With rev-vdW-DF2, we obtain for PtAg3 in Pm-3m a formation enthalpy of 0.02 eV/atom.
Calculations on rhombohedral Al3B2NAs4 in R3m, #160 with MACE-MPA-0 (machine-learned potential) yield an elastic constant C44 of 35.72 GPa, a ν (Hill average) of 0.314, an empirical Vickers hardness estimate of 5.234 GPa, a longitudinal sound speed in the polycrystalline material of 5.558 km/s, a polycrystalline shear wave velocity of 2.895 km/s and a θD from the mean sound velocity of 377.2 K.
With DFT-LDA, we obtain for tetragonal Ga2Al3Bi5 in I-4m2, #119 a lowest optical-branch frequency at the BZ center (negative for an imaginary mode) of 36.39 cm^-1.
Calculations on rhombohedral ZnVN2 in R-3m, #166 (at the lattice parameters of MgVN2) with r2SCAN meta-GGA yield an electronic DOS in a window of about ±0.2 eV centered on the Fermi energy of 0.646 states/eV per atom, a Fermi-surface average of vF of 2.720 10⁵ m/s, an orientationally averaged unscreened plasma frequency of 4.173 eV, a ħω_p,ab of 5.003 eV, a Drude ħω_p (c-axis component) of 1.479 eV and a ⟨ρλ⟩ (orientational average) of 8.790 10⁻¹⁶ Ω m².
With r2SCAN meta-GGA, we obtain for rocksalt ZrN in Fm-3m, #225 (uniaxial strain ε = +2.4% along [001]) an electronic DOS in a window of about ±0.2 eV centered on the Fermi energy of 0.332 states/eV per atom, a Fermi-surface average of vF of 10.10 10⁵ m/s, an orientationally averaged unscreened plasma frequency of 8.804 eV, a ħω_p,ab of 8.908 eV, a Drude ħω_p (c-axis component) of 8.593 eV and a ⟨ρλ⟩ (orientational average) of 6.763 10⁻¹⁶ Ω m². When ZrN (Fm-3m) is measured, the plasma energy is 7.35 eV (film, 295 K, Drude-Lorentz fit to published optical spectra) and the plasma energy is 7.66 eV (film, 295 K, Drude-Lorentz fit to published optical spectra).
With r2SCAN meta-GGA, we obtain for trigonal YGa4AlN6 in P3m1, #156 (remark: without LO-TO splitting) a maximum zone-center phonon frequency (no LO-TO splitting) of 781 cm^-1.
With r2SCAN meta-GGA, we obtain for rhombohedral KMg2Cd2P3 in R-3m, #166 a V/N of 23.8 A^3/atom.
With HSE06 hybrid DFT, we obtain for rhombohedral BaSrS2O6 in R-3, #148 a theoretical band gap of 6.02 eV.